Calculated properties

## ordered AsGa₀.₅Al₀.₅N₂ (space group P3m1)
SevenNet-l3i5 (machine-learned potential) results
remark: doubtful: it relaxed to a cell whose proportions differ from the given one's by over 8%; without LO-TO splitting
highest optical phonon frequency at Γ: 759 1/cm

## cadmium(II) sulfide (space group P6₃mc), on the lattice of CdSe
DFT (LDA) results
lowest ω_opt(Γ) (< 0 if imaginary): 48.94 1/cm

## Nb₃SnPb₂O₉ (space group P-3m1), -2% uniaxial strain along [11-20]
PET-OMAD-S (machine-learned potential) results
volume per atom: 13.1 Å3/atom

## WTiS3Se (space group P3m1)
PBE+D3(BJ) results
volume per atom: 18.5 Å3/atom

## rhombohedral bismuth, +0.75% biaxial strain in the (0001) plane
PET-MAD-S 1.6 (machine-learned potential) results
volume per atom: 36.9 Å3/atom
experiment: unstrained Bi (R-3m): volume 35.07 Å³/atom (78 K, diffraction)

## W₃NbS₇Se (space group P3m1)
DFT-PBE results
remark: doubtful: it includes the strain energy of another functional's geometry
formation enthalpy: -0.85 eV/atom

## NiHfGe₂Si₂ (space group F222), on the lattice of TiNiGe2Si2
DFT-PBEsol results
N(E) within ~0.2 eV of EF: 0.534 states/eV per atom

## K₅RbCl₆ (space group C2/m), +1.5% biaxial strain in the (100) plane
PBE+D3 results
CBM effective mass: 0.46 m_e